Calculated properties

[r2SCAN+rVV10] BaFSbSe₂ in No. 2: V/N = 27.1 Å^3/atom [measured: volume = 26.88 Å³/atom (293 K, diffraction)]
[r2SCAN+rVV10] CoK₂O₃ in No. 8: V/N = 17.5 Å^3/atom
[r2SCAN+rVV10] W3Se2Br12 in C2/m: V/N = 28.9 Å^3/atom
[DFT (r2SCAN)] Hf3Zr2SnSb3 in Cmcm: V/N = 21.7 Å^3/atom
[DFT (r2SCAN)] Ag₃C₆CdKN₆ in No. 5: V/N = 20.2 Å^3/atom
[DFT (r2SCAN)] AuNaPd in No. 74: V/N = 19.0 Å^3/atom
[DFT-PBE] ZrCo3 in P-4m2: V/N = 13.3 Å^3/atom
[DFT (r2SCAN)] Au₅PrZn in No. 131: V/N = 19.4 Å^3/atom